We ran PET-OMat-S (machine-learned potential) on B2 FeTi and found that its Hill shear modulus is 93.75 GPa, its Hill-averaged Young's modulus is 240.3 GPa, its second-order elastic constant C11 is 347.1 GPa, its second-order elastic constant C12 is 101.3 GPa, its second-order elastic constant C44 is 78.11 GPa and its Poisson's ratio (Voigt–Reuss–Hill average) is 0.281. When FeTi (Pm-3m) is measured, the C11 is 310 GPa (B2 (CsCl type), ultrasonic resonance and velocity), the C12 is 86 GPa (B2 (CsCl type), ultrasonic resonance and velocity) and the C44 is 74.9 GPa (B2 (CsCl type), ultrasonic resonance and velocity). When CsLiTa2O6 in R3m is calculated with MACE-MPA-0 (machine-learned potential), the Hill shear modulus is 30.40 GPa, the Hill-averaged Young's modulus is 83.51 GPa and the Poisson's ratio (Voigt–Reuss–Hill average) is 0.373. We ran GGA-PBEsol on GeSb2O6 in R3 (on the lattice of SnSb2O6) and found that its Hill shear modulus is 29.24 GPa, its Hill-averaged Young's modulus is 70.46 GPa, its second-order elastic constant C11 is 73.48 GPa, its second-order elastic constant C12 is 36.96 GPa and its second-order elastic constant C13 is -7.84 GPa. We ran MACE-MPA-0 (machine-learned potential) on NbMo2Si6 in C222 and found that its Hill shear modulus is 161.9 GPa, its Hill-averaged Young's modulus is 398.9 GPa, its Poisson's ratio (Voigt–Reuss–Hill average) is 0.232, its longitudinal sound velocity vl (polycrystalline) is 8.764 km s⁻¹, its transverse acoustic velocity vT in polycrystalline form is 5.177 km s⁻¹ and its Debye temperature derived from elastic moduli is 711.1 K.